* orthorhombic TiMo₂TaSi₄ [Pmm2], -1.2% isotropic strain within the (100) plane: r²SCAN a-axis lattice constant 3.158 Å, lattice constant b 7.863 Å, unit-cell parameter c 4.727 Å, density 7.540 g/cm^3, mean NN distance 2.581 Å, d_min(Si–first shell) 2.558 Å
* orthorhombic WNbPt₂ [Cmmm], using the WMoPt₂ cell parameters: r²SCAN calculated E_gap 0.00 eV
* tetragonal Mo₄Ag [I4/m]: EAM (force field) bulk modulus B_0 191 GPa
* cubic YGaCl₆ [Fm-3m]: GGA-PBEsol formation energy from the elements -1.59 eV atom⁻¹
* tetragonal CrRu₈ [I4/mmm]: PET-OMat-S (machine-learned potential) C44 201.8 GPa, VRH Poisson's ratio 0.278, v_L (polycrystal) 6.292 km s⁻¹, isotropic aggregate V_S 3.488 km s⁻¹, Debye characteristic temperature from elastic data 484.2 K
* LaBiS [P4/nmm], -0.8% biaxial strain in the (001) plane: r²SCAN mean atomic volume 27.8 Å^3/atom
* monoclinic Pd₂GeS₆ [C2/m]: r²SCAN (remark: doubtful: it includes the strain energy of another functional's geometry) formation energy from the elements -0.29 eV atom⁻¹
* α-nitrogen (N), uniaxial strain ∥ [110]: -3.6%: HSE06+D3(BJ) calculated E_gap 9.33 eV [lab value: N2 (Pa-3): optical gap 8.5 eV (film, 6 K, VUV absorption)]